Compound & Space group & Case & Functional & Result & lab value \\
\hline
ThSi & P6$_{3}$/mmc, hexagonal & neutral point defect $\mathrm{Va_{Th}}$, 32-atom supercell & r²SCAN & mean outward relaxation of the nearest neighbours around the defect 0.096 Å; maximum host-atom displacement Δr$_{max}$ 0.148 Å & - \\
HfTaTe$_{4}$ & P2/m, monoclinic & - & PBE+D3(BJ) & formation energy -0.56 eV atom⁻¹ & - \\
Ti$_{6}$CN$_{5}$ & P2/m, monoclinic & vanadium incorporated on the Ti sublattice (site 1 of 4), doped with 16.7% vanadium & r²SCAN & cell length a 5.196 Å; lattice constant b 2.989 Å; c 7.315 Å; ⟨d⟩ from the doped site to its 6 NNs 2.111 Å; relative variation of the volume per atom -1.677 % & - \\
MnCoPtNi & - & (110) thin film, film thickness ~8 Å, plane indexed on the ordered lattice, Cu replacing the outermost Mn atoms & GGA-PBEsol & net magnetization 1.12 μ_B/atom & - \\
Sn3SiGe2C6 & Cm & (010) surface, 10.2 Å film & GGA-PBE & ionization potential 5.04 eV & - \\
Sc$_{2}$CuAg & Fm$\bar{3}$m, cubic & - & PET-OMat-S (machine-learned potential) & mean atomic volume 18.8 Å^3/atom & - \\
spinel Na$_{2}$MoO$_{4}$ & - & neutral point defect $\mathrm{Va_{Mo}}$, 28-atom supercell & GGA-PBEsol & net magnetic moment of the simulation cell (spin only) 6 μ_B; largest atomic spin magnetic moment 1.314 μ_B & - \\
L11 PtCu(11$\bar{2}$0) slab & - & film 9.6 angstroms in thickness & GGA-PBEsol & E$_{vac}$ − E$_{F}$ 4.93 eV & - \\
delta-TiH2 & Fm-3m & (110) surface, 4.7 Å film & r²SCAN & E$_{vac}$ − E$_{F}$ 3.25 eV & - \\
SrCaPBr & P4/mmm & (110) surface, 9.2 Å film & revPBE+D3 & electron affinity (EA) 2.50 eV & - \\
HfTiN & Cmmm, orthorhombic & - & PET-OMat-S (machine-learned potential) & G$_{VRH}$ 117.0 GPa; Young's modulus (Voigt–Reuss–Hill average) 292.2 GPa & - \\
lonsdaleite (C) & P63/mmc & - & MACE-MPA-0+D3(BJ) (machine-learned potential) & mean atomic volume 5.7 Å^3/atom & volume = 5.56 Å³/atom (diffraction) \\